Computed values

With HSE06@PBE, we obtain for hexagonal CdTe a calculated smallest direct gap of 1.485 eV. In the lab, CdTe (P63mc) shows a band gap of 1.47 eV (film, UV-Vis absorption).
Calculations on Ir (+1.2% uniaxial strain along [001]) with MEAM (force field) yield an energy relative to the unstrained cell of 2.818 meV/atom and a uniaxial stress, positive in tension of 5.333 GPa.
Calculations on rock-salt ZrC (space group Fm-3m) (+2.25% biaxial strain in the (001) plane, other dimensions held) with DFT (PBEsol) yield a resistivity times mean free path, ρλ (in the basal plane) of 29.81 10⁻¹⁶ Ω m², a resistivity times mean free path, ρλ (along c) of 33.36 10⁻¹⁶ Ω m², an energy relative to the unstrained cell of 22.44 meV/atom and a mean in-plane stress, positive in tension of 11.85 GPa.
With PBE+D3(BJ), we obtain for CdCl2 (space group R-3m) (at 1.5 GPa) a lowest optical phonon at the zone centre (negative if imaginary) of 135.0 cm⁻¹, a mean lattice thermal conductivity at 300 K of 2.780 W/(m K), a lattice thermal conductivity across the c axis at 300 K of 3.421 W/(m K), a lattice thermal conductivity along the c axis at 300 K of 1.500 W/(m K) and a mean lattice thermal conductivity at 300 K with a single isotope of each element of 2.804 W/(m K).
Calculations on wurtzite ZnSe with mBJ yield a hole mass (harmonic mean over directions) of 0.449 m_e. As measured, ZnSe (F-43m) has a hole mass of 0.6 m_e (density-of-states).
With DFT (PBE), we obtain for L11 PtCu (space group R-3m) (remark: doubtful) a density of states within about 0.2 eV of the Fermi level of 0.413 states/eV per atom.
With DFT (PBE), we obtain for Zn4Te3O (space group P-43m) (remark: doubtful) a density of states within about 0.4 eV of the Fermi level of 0.146 states/eV per atom.
With vdW-DF-cx, we obtain for CaRh2P2 (space group I4/mmm) (on the lattice of BaRh2P2) a calculated band gap of 0.00 eV.
With DFT (LDA), we obtain for CuAl2 (space group P-3m1) (remark: doubtful) a mean Fermi velocity of 10.67 10⁵ m/s.
Calculations on alpha-MgH2 (space group P42/mnm) (-0.5% uniaxial strain along [110]) with GW (G0W0 from PBE) yield a calculated smallest direct gap of 6.703 eV.
Calculations on Cu (at 3 GPa) with DFT (PBE) yield a volume of 11.7 Å³ per atom. In experiments on Cu (Fm-3m) at ambient pressure, the volume is 11.81 Å³/atom (diffraction).
With RPBE, we obtain for Mg5Cd (space group P-62m) a density of states within about 0.4 eV of the Fermi level of 0.356 states/eV per atom and a highest zone-centre vibration of the computed cell of 253.5 cm⁻¹.